Calculations on chalcopyrite CdGeAs₂ (I4̄2d, No. 122) with r2SCAN yield a ρ of 5.503 g/cm^3, a mean nearest-neighbor separation of 2.496 angstrom, a lattice parameter a of 5.981 angstrom, a lattice parameter c of 11.30 angstrom and an average distance from As to its 4 nearest neighbors of 2.547 angstrom. Measurements on it find a density of 5.6 g/cm³ (crystalline state) and a = 5.945, c = 11.215 Å (tetragonal chalcopyrite, high-resolution XRD). With r2SCAN, we obtain for tetragonal CdLaZnIn₂ (I4̄m2, No. 119) a V/N of 24.7 Å³ per atom. Calculations on triclinic Sn₃GeRuP₄ (P1, No. 1) with PET-MAD-S 1.6 (machine-learned potential) yield an E_f of -0.21 eV/atom. Calculations on trigonal NbTiMoS₆ (P3m1, No. 156) with r²SCAN+rVV10 yield an E_f of -1.25 eV/atom.